First-principles data

Cd₄S₂TeSe (Pmm2), 62% unlike-species pairs, Pm ordering
functional: PBEsol
atomic volume: 27.8 Å3/atom

Tl₂SnTe₃ (C2/m), (001) plane strained biaxially by -2.4%
functional: rev-vdW-DF2
strain energy per atom: 6.134 meV atom⁻¹
mean in-plane normal stress in the tension-positive convention: -1.163 GPa

ordered Sc₀.₅Ga₀.₅N (R3̄m)
functional: r²SCAN
density ρ: 5.669 g/cm3
average nearest-neighbor distance: 2.174 angstrom
cell length a: 3.105 angstrom
lattice parameter c: 30.03 angstrom
mean bond length between the Ga site and its 6 nearest neighbours: 2.155 angstrom

hexagonal cadmium telluride, (0001) plane strained biaxially by -1%
functional: PBEsol
remark: without LO-TO splitting
ω_max(Γ): 147 1/cm
experiment: unstrained CdTe (F-43m): highest zone-centre phonon 141 cm⁻¹ (Raman scattering)

wurtzite indium arsenide (P6₃mc), (112̄0) plane strained biaxially by +1.2%
functional: SevenNet-l3i5 (machine-learned potential)
softest optical mode frequency at q = 0 (negative if unstable): 48.84 1/cm

Pb₂HfSnO₆ (P4mm)
functional: PBEsol
hole effective mass (harmonic mean over directions): 0.916 m_0

K₂Sr₃La₂O₇ (Immm), -1.2% uniaxial deformation along [100]
functional: optB88-vdW
calculated VBM–CBM gap: 1.85 eV

indium oxide (C2/m), -1% uniaxial deformation along [001]
functional: PET-MAD-S 1.6+D3(BJ) (machine-learned potential)
atomic volume: 13.0 Å3/atom
experiment: unstrained In2O3 (R-3c): volume 12.61 Å³/atom (diffraction)